Calculations on SrPdP2O6 [R3] with DD-PBE0 yield a theoretical smallest direct gap of 3.964 eV. With HSE06+D3(BJ), we obtain for stibnite (Sb2S3) (-1.5% (100) biaxial strain) a theoretical smallest direct gap of 1.927 eV. In the lab, unstrained Sb2S3 (Pnma) shows a smallest direct gap of 1.72 eV (single crystal, optical absorption). Calculations on lanthanum lutetium oxide (LaLuO3) [#156] (+1.6% biaxial strain in (11-20), no Poisson relaxation) with HSE06@PBE yield a theoretical smallest direct gap of 5.850 eV. Experiment gives LaLuO3 (Pnma) an optical gap of 5.6 eV (at an unstated temperature, on a single crystal). With revPBE0, we obtain for Li2TlGaSe2Te2 [#1] a theoretical smallest direct gap of 1.221 eV. With HSE06, we obtain for barium aluminum indium oxide (Ba2Al3InO8) [#143] (fixed Ba2Al3GaO8 cell) a theoretical smallest direct gap of 4.770 eV. With TPSSh, we obtain for Ir2Sn2SeS [#7] a theoretical smallest direct gap of 1.365 eV. With HSE06+D3(BJ), we obtain for C18Br6 [#43] a theoretical smallest direct gap of 2.265 eV. With mBJ, we obtain for BaSrIn2Al2Te8 [#89] a theoretical smallest direct gap of 1.600 eV. Calculations on zinc cadmium telluride (ZnCdTe2) [#115] (-3% [110] uniaxial strain) with PBEsol yield a theoretical smallest direct gap of 0.769 eV. With r²SCAN, we obtain for kesterite Cu2ZnGeTe4 (pressurized to 3 GPa) (remark: doubtful: the gap is so narrow that the bands may be crossed or inverted) a theoretical smallest direct gap of 0.313 eV. Calculations on CdHgSSe [#156] (-0.8% (0001) biaxial strain) with HSE06 yield a theoretical smallest direct gap of 0.746 eV. With HSE06, we obtain for copper gallium aluminum sulfide (Cu2GaAlS4) [#82] (ε = +3% along [110], all other strain components zero) a theoretical smallest direct gap of 2.503 eV, a hole effective mass (harmonic mean over directions) of 0.678 m_0, a strain energy per atom of 6.597 meV per atom and a longitudinal stress in uniaxial tension (+) or compression (−) of 3.960 GPa.